Simulation summary

Compound & Symmetry & Case & experiment & Method & Remark & Result \\
\hline
BaMg$_2$La & Fm$\bar{3}$m & - & - & SevenNet-0 (machine-learned potential) & - & volume 35.9 Å³ per atom \\
Ag$_3$Al$_5$ & Pmmm & - & - & optB88-vdW & - & density of states within about 0.2 eV of the Fermi level 0.352 states/eV per atom \\
Sr$_2$CoIn$_2$O$_6$ & C2/m & - & - & PBEsol+DMFT & - & largest lasting moment of a d shell in the paramagnet 2.846 μB; largest instantaneous moment of a d shell 2.877 μB \\
CaSnO$_3$ & R$\bar{3}$ & shear strain of +2.25% between the [1$\bar{1}$00] and [11$\bar{2}$0] directions & unstrained CaSnO3 (R-3): band gap = 4.4 eV (powder, optical absorption) & r²SCAN+rVV10 & - & calculated band gap 3.72 eV \\
LiIrNiGa & F$\bar{4}$3m & in the unit cell of MgIrNiGa & - & PBEsol & - & mean distance to the nearest neighbour 2.592 Å; mean distance from the Li site to its 8 nearest neighbours 2.592 Å \\
fcc Pt & - & - & volume = 15.08 Å³/atom (diffraction) & SevenNet-l3i5 (machine-learned potential) & - & volume 15.7 Å³ per atom \\
rock-salt GaN & - & under biaxial strain of +1.5% in the (110) plane & - & r²SCAN+rVV10 & - & energy relative to the unstrained cell 7.397 meV/atom; mean in-plane stress, positive in tension 8.281 GPa \\
C$_6$H$_{16}$B$_2$Cl$_4$N$_2$ & P$\bar{1}$ & under biaxial strain of +4.5% in the (001) plane & - & r²SCAN+D3(BJ) & - & volume 10.4 Å³ per atom \\
AlB2-type BaGa$_2$ & P6/mmm & - & - & r²SCAN & - & bulk modulus 41 GPa \\
LaZnSb & P6$_3$/mmc & - & - & r²SCAN & - & energy of formation -0.84 eV per atom \\
Mg2ZnSnO4 & C2/m & - & - & LDA & doubtful: it relaxed to a cell whose proportions differ from the given one's by over 8% & hole mass (harmonic mean over directions) 1.375 m_e \\
Ba$_2$SnAl & R3m & - & - & r²SCAN & doubtful & density of states within about 0.2 eV of the Fermi level 0.692 states/eV per atom; mean Fermi velocity 3.517 10⁵ m/s \\
Sr$_2$NiO$_2$Br$_2$ & I4/mmm & antiferromagnetic order between adjacent (101) planes & - & r²SCAN+D3(BJ) & - & density of states within about 0.4 eV of the Fermi level 0.194 states/eV per atom; largest spin moment on one atom 0.871 μB \\
Ga$_2$Al$_6$N$_6$AsP & Cm & +2% strain applied along the [100] axis & - & PBEsol & - & calculated band gap 0.00 eV \\
Co6Sn5Al & Cmmm & no spin & - & r²SCAN & - & lattice constant a 4.229 Å; lattice constant b 12.99 Å; lattice constant c 6.265 Å; density 9.400 g/cm³; mean distance to the nearest neighbour 2.584 Å \\
Zn2SnSiAs4 & I-4 & - & - & PBEsol & - & mean electron mass 0.04 electron masses \\
AuNCO & Pm & - & - & MGGAC & - & mean electron mass 0.51 electron masses \\
α-Hg & - & - & C11 = 36 GPa (trigonal, single crystal, solid mercury), C12 = 28.9 GPa (rhombohedral, single crystal, 83 K), C13 = 30.3 GPa (trigonal, single crystal, solid mercury), C33 = 50.5 GPa (rhombohedral, single crystal, 83 K) & PBEsol & - & density of states within about 0.2 eV of the Fermi level 0.323 states/eV per atom; elastic constant C11 58.56 GPa; elastic constant C12 38.46 GPa; elastic constant C13 38.84 GPa; elastic constant C33 31.16 GPa \\
Ti$_2$ZrCo$_3$ & P4/mmm & - & - & HSE06 & doubtful: it includes the strain energy of another functional's geometry & energy of formation -0.10 eV per atom \\
Cs$_3$Na$_3$Bi$_2$ & P3m1 & - & - & HSE06 & - & density 3.974 g/cm³; mean distance to the nearest neighbour 3.503 Å; lattice constant a 5.697 Å; lattice constant c 13.16 Å; mean distance from the Na site to its first shell of neighbours 3.754 Å \\
CH$_3$BrClF & Pnma & - & - & r²SCAN+rVV10 & - & volume 13.9 Å³ per atom \\
Ag$_3$SeO$_3$F$_3$ & R3 & - & - & AM05 & - & energy of formation -0.77 eV per atom \\
YGaF$_6$ & Fm$\bar{3}$m & - & - & LDA & - & energy of formation -3.59 eV per atom \\
GeSb$_2$Te$_4$ & R3m & +2.4% strain applied along the [11$\bar{2}$0] axis & - & rev-vdW-DF2 & - & volume 32.0 Å³ per atom \\